| crystal | space group | system | theory | remark | result | measured |
|---|---|---|---|---|---|---|
| vacancy-ordered double perovskite Rb₂SnCl₆ | - | +2% uniaxial strain along [001] | r2SCAN | - | theoretical bandgap 3.0 eV | unstrained Rb2SnCl6 (Fm-3m): optical gap 4.42 eV (powder, diffuse reflectance) |
| orthorhombic CaCuIn₂ | Cmcm, orthorhombic | at 1 GPa | r2SCAN | - | a-axis length 4.399 Å; b-axis length 10.71 Å; lattice parameter c 7.391 Å; mass per unit volume 6.359 g/cm^3; average nearest-neighbor distance ⟨d_NN⟩ 2.771 Å; shortest In–neighbor distance in the first coordination shell 2.687 Å | CaCuIn2 (Cmcm): a = 4.442, b = 10.68, c = 7.449 Å (diffraction, on the paper's own axes) |
| triclinic H₂InI₂Br₃ | P1, triclinic | - | rVV10 | - | volume per atom 31 A^3/atom | - |
| monoclinic Sr₂ScNbO₆ | C2/m, monoclinic | - | AM05 | doubtful | hole eff. mass (directional harmonic avg.) 2.140 mₑ | - |
| NbW | Fd-3m | - | rSCAN | - | density of states N(E) averaged over approximately E_F ± 0.2 eV 0.646 states/eV per atom; Fermi-surface average of v_F 7.343 10⁵ m/s | - |
| tetragonal Ir₃Pb₂Al | P4/mmm, tetragonal | on the lattice of Ir3Ga2Al | r2SCAN | without LO-TO splitting | maximum zone-center phonon frequency (no LO-TO splitting) 408 1/cm | - |
| orthorhombic ordered Ga₀.₂In₀.₈P₀.₄As₀.₆ | Imm2, orthorhombic | +3% biaxial strain in the (001) plane | r2SCAN | - | volume per atom 27 A^3/atom | - |
| Hf3ZrSe8 | P-3m1 | at 1 GPa | rVV10 | - | volume per atom 25 A^3/atom | - |